Calculated properties

Formula; Symmetry; Case; Theory; Result; experiment
Ba2SrLa3Ca6; I4mm, tetragonal; -; GGA-PBEsol; mean atomic volume 42.5 Å³/atom; -
orthorhombic tridymite (silica); C2221, orthorhombic; +1% equibiaxial strain in (100); PET-OMAD-S+D3(BJ) (machine-learned potential); mean atomic volume 14.7 Å³/atom; unstrained SiO2 (C2221): volume = 15.08 Å³/atom (diffraction)
BeAg2TiSe4; I-4, tetragonal; -; CAM-B3LYP; lowest zone-center optical phonon frequency (negative if imaginary) 41.50 1/cm; -
Y2IrNi3; R-3m, rhombohedral; constrained to the Sc2IrNi3 lattice; rSCAN; calculated band gap E_g 0.00 eV; -